Computed values

PBEsol run on tetragonal CoCu₃In₄ (space group P4/mmm, tetragonal) finished: net magnetic moment = 0.1 μB per atom
HSEsol run on Hf5Mn4Cu (space group P4/mmm), +2.4% uniaxial strain along [110], other dimensions held finished: net magnetic moment = 0.5 μB per atom
LDA run on triclinic CrAs₂S₄ (space group P-1, triclinic) finished: net magnetic moment = 0.0 μB per atom
PBEsol run on Pd2PtNi9 (space group P4/mmm), on the lattice of Fe2PtNi9 finished: net magnetic moment = 0.6 μB per atom
LDA run on orthorhombic MoPt₂Co (space group Cmcm, orthorhombic) finished: net magnetic moment = 0.1 μB per atom
PBEsol run on orthorhombic Fe₃Pt (space group Immm, orthorhombic) finished: net magnetic moment = 2.1 μB per atom [experimental value: Fe0.75Pt0.25 (Pm-3m): saturation moment per atom = 2.15 μB]
r²SCAN run on monoclinic CsCrAs₂S₇ (space group C2, monoclinic), constrained to the CsCrP₂S₇ lattice finished: net magnetic moment = 0.3 μB per atom
LDA run on Mn2CuGa (space group F-43m) finished: net magnetic moment = 0.1 μB per atom
HSE06 run on GdNb2Al4 (space group I4/mmm) finished: net magnetic moment = 1.0 μB per atom
HSE06 run on tetragonal HfVO₄ (space group P4/nmm, tetragonal) finished: net magnetic moment = 0.2 μB per atom
BEEF-vdW run on tetragonal Fe₄CoGa₅ (space group P4/mmm, tetragonal), under biaxial strain of -1% in the (001) plane finished: net magnetic moment = 0.2 μB per atom
LDA run on tetragonal Fe₂PtGa₃ (space group P4/mmm, tetragonal) finished: net magnetic moment = 0.0 μB per atom
PBEsol+SOC run on tetragonal CrNi₆Pb (space group P4/mmm, tetragonal) finished: net magnetic moment = 0.2 μB per atom
HSE06 run on layered perovskite rubidium tetrafluoromanganate(II) finished: net magnetic moment = 0.7 μB per atom
MS-PBEl run on tetragonal TiMn₂Pt (space group P4/mmm, tetragonal), moments aligned ↑↑↓↓ finished: net magnetic moment = 0.0 μB per atom
PBEsol run on monoclinic Gd₆GeTe₃Se₂ (space group C2/m, monoclinic) (remark: not the ground state) finished: net magnetic moment = 3.4 μB per atom
r2SCAN+rVV10 run on Mo3Co4Sn2 (space group P-3m1), +2.25% shear strain between [1-100] and [0001] finished: net magnetic moment = 0.8 μB per atom
HSE06 run on cubic GdAg₂In (space group Fm-3m, cubic), sheared by +4.5% between the [110] and [001] axes finished: net magnetic moment = 1.8 μB per atom
HSEsol run on tetragonal UAg₂Si₂ (space group I4/mmm, tetragonal) finished: net magnetic moment = 0.6 μB per atom
BEEF-vdW run on monoclinic Fe₄Pt₃Ni₂ (space group C2/m, monoclinic), constrained to the Fe₄Pt₃Pd₂ lattice finished: net magnetic moment = 1.6 μB per atom
rev-vdW-DF2 run on tetragonal MgAu₂CoC (space group P4/mmm, tetragonal), constrained to the MgRh₂CoC lattice finished: net magnetic moment = 0.2 μB per atom
PBEsol run on trigonal Mn₂Pt₅Co (space group P3m1, trigonal) finished: net magnetic moment = 1.2 μB per atom
PBEsol+SOC run on tetragonal MnGaAl₂ (space group I4/mmm, tetragonal) finished: net magnetic moment = 0.5 μB per atom
PBEsol+SOC run on rhombohedral VP₂S₆ (space group R3, rhombohedral) finished: net magnetic moment = 0.1 μB per atom
r²SCAN run on cubic Tm₃PbB (space group Pm-3m, cubic) finished: net magnetic moment = 1.1 μB per atom
r²SCAN run on rhombohedral CoRhCl₆ (space group R-3, rhombohedral), under 12 GPa (remark: doubtful) finished: net magnetic moment = 0.0 μB per atom
v2-sregTM run on UCuP2 (space group I4/mmm) finished: net magnetic moment = 0.5 μB per atom [experimental value: saturation moment per atom = 0.245 μB (single crystal, magnetisation)]
AM05 run on tetragonal FePd₂Ni₅ (space group I4/mmm, tetragonal), under 6 GPa finished: net magnetic moment = 0.8 μB per atom
HISS run on CrB-type manganese monoboride, under biaxial strain of +0.8% in the (010) plane finished: net magnetic moment = 1.4 μB per atom [experimental value: unstrained MnB (Cmcm): saturation moment per atom = 0.77 μB (10 K, vibrating-sample magnetometry)]
PBEsol run on tetragonal Ce₂CuO₄ (space group I4/mmm, tetragonal) finished: net magnetic moment = 0.2 μB per atom
optPBE-vdW run on hollandite-type manganese dioxide (remark: not the ground state) finished: net magnetic moment = 1.0 μB per atom
HSE06 run on cubic CoRu₇ (space group Fm-3m, cubic), constrained to the CoNi₇ lattice finished: net magnetic moment = 0.1 μB per atom